First-principles data

YMoSe3 (space group P3m1), +3.6% (0001) biaxial strain, out-of-plane dimension fixed / r²SCAN / calculated band gap 0.00 eV
ZnAl2SiO6 (space group P-3m1), external pressure of 1.5 GPa / PBE+D3(BJ) / hole mass (harmonic mean over directions) 1.372 m_e
Sr2HfRuO6 (space group C2/m) / r²SCAN+rVV10 (remark: doubtful: it includes the strain energy of another functional's geometry) / formation energy -2.96 eV/atom
Cd2HgS2Se (space group P3m1) / SevenNet-l3i5 (machine-learned potential) / elastic constant C44 12.84 GPa
ordered GaSe0.5S0.5, isolated sheet, under an in-plane biaxial strain of -1% / r²SCAN (remark: doubtful) / ionization energy 6.40 eV
GeZn2O3 (space group Cm) / SevenNet-0 (machine-learned potential) / formation energy -1.28 eV/atom
HfSi3C3Sn (space group Cm) / PET-OMat-S (machine-learned potential) (remark: without LO-TO splitting) / highest zone-center phonon frequency 798 cm-1
β-tin (space group I4_1/amd) / r²SCAN (remark: doubtful) / energy relative to the Pm-3m structure -36.81 meV/atom
CuSnO2 (space group P4mm), +3% [001] uniaxial strain / PBE+D3(BJ) / density of states within about 0.2 eV of the Fermi level 0.441 states/eV per atom / mean Fermi velocity 3.247 10⁵ m/s / uniaxial stress, positive in tension 0.279 GPa
NiAs-type CrSb (space group P63/mmc), spins alternating (10-10) planes / PBE / net magnetic moment 0.00 μB/atom
ordered Hf0.5Zr0.5S0.5Se1.5 (space group P3m1), -1.5% (0001) biaxial strain / PBE+D3(BJ) (remark: without LO-TO splitting) / highest zone-center phonon frequency 324 cm-1
CrTaS4 (space group P-6m2), on the lattice of CrTaSe4 / PBE / net magnetic moment 0.33 μB/atom
ordered MgS0.5Se0.25Te0.25 (space group P3m1) / LDA / hole mass (harmonic mean over directions) 0.440 m_e
GeSi2 (space group I-4m2), +1% [001] uniaxial strain / HSE06@PBE / calculated band gap 1.10 eV
ordered In0.75Ga0.25Te0.5Se0.5 (space group F222), -1% [001] uniaxial strain / HSE06 / calculated band gap 0.46 eV
rock-salt cadmium(II) sulfide, +4.5% (001) biaxial strain / r²SCAN / lowest optical phonon at the zone centre (negative if imaginary) -39.45 cm⁻¹
soda ash (space group C2/m), +2% (010) biaxial strain / PBE / volume 12.3 Å³/atom; vs measured: unstrained Na2CO3 (C2/m): volume = 11.39 Å³/atom (110 K, diffraction)
Y2HfZrO7 (space group Cm) / LAK / hole mass (harmonic mean over directions) 1.805 m_e
cubic BaZrO3 (space group Pm-3m), -1.2% biaxial strain in the (110) plane / PBE0@PBE / calculated band gap 5.64 eV; vs measured: unstrained BaZrO3 (Pm-3m): band gap = 5.02 eV (powder, diffuse reflectance)
Ti3ReS8 (space group P-6m2) / PBE+D3(BJ) / density 4.520 g/cm³ / mean distance to the nearest neighbour 2.412 Å / lattice constant a 3.276 Å / lattice constant c 23.17 Å / mean distance from the Ti site to its 6 nearest neighbours 2.419 Å
monoclinic tungstic oxide (space group P2_1/c), +1% (001) biaxial strain / PBEsol / lattice constant a 7.691 Å / lattice constant b 7.573 Å / lattice constant c 7.650 Å / density 6.912 g/cm³ / mean distance to the nearest neighbour 1.811 Å / shortest distance from O to its first shell of neighbours 1.804 Å; vs measured: WO3 (monoclinic, P21/c): a = 7.297, b = 7.528, c = 7.68 Å (powder, P21/n setting, XRD Rietveld refinement, on the paper's own axes); unstrained WO3 (P21/c): density = 7.16 g/cm³ (specific gravity)
RbSr2AsBr2 (space group P-6m2) / PET-OMat-S (machine-learned potential) / lowest optical phonon at the zone centre (negative if imaginary) 37.17 cm⁻¹
Na2VNbO6 (space group Fm-3m) / PBEsol (remark: doubtful) / mean electronic relative permittivity 9.753 / long-wavelength refractive index (mean over directions) 3.123
ordered W0.5Mo0.5STe (space group P-6m2), -1.6% (0001) biaxial strain / rVV10 / volume 21.7 Å³/atom
Zr4Ir7Co (space group C2/m) / PET-OMat-S (machine-learned potential) (remark: without LO-TO splitting) / highest zone-center phonon frequency 270 cm-1
tetragonal PbTiO3 (space group P4mm), +2% biaxial strain in the (001) plane / PBEsol / energy relative to the unstrained cell 5.459 meV/atom
Pb2HfSnO6 (space group P4/mmm) / PBEsol (remark: doubtful: it includes the strain energy of another functional's geometry) / formation energy -1.99 eV/atom
Ni2AgSn (space group Fm-3m) / PBEsol / lowest optical phonon at the zone centre (negative if imaginary) 149.8 cm⁻¹
ordered W0.5Mo0.5Ge0.5Si1.5 (space group Amm2) / vdW-DF / volume 14.7 Å³/atom
GaBP2 (space group P-4m2) / GW (G₀W₀@PBE) / calculated smallest direct gap 1.585 eV
Mo4FeNiB4 (space group C2/m) / PBEsol / density 8.939 g/cm³ / mean distance to the nearest neighbour 2.077 Å / lattice constant a 8.391 Å / lattice constant b 3.146 Å / lattice constant c 8.378 Å / β of the conventional cell 114.5 °
Sr6GaP5 (space group P63/mcm) / PBEsol / volume 30.9 Å³/atom